Cu<sub>2</sub>AuIn<sub>2</sub> in P3m1 | LDA | calculated band gap 0.00 eV
ZnTe in F-43m | PBEsol (remark: without LO-TO splitting) | highest phonon wavenumber at q = 0 (without LO–TO splitting) 186 cm⁻¹; vs measured: highest zone-centre phonon 177 cm⁻¹ (zinc blende, single crystal, 300 K, off-resonance Raman)
Ti3MoN2 in Imm2, +1.5% uniaxial strain along [010] | r2SCAN | longest N–X distance (X = first-shell neighbor) 2.122 Å
Mn<sub>6</sub>IrFeN<sub>2</sub> in Fm-3m, biaxial ε<sub>∥</sub> = -1.2%, (001) plane | PW91 | magnetic moment per atom 0.47 μ_B/atom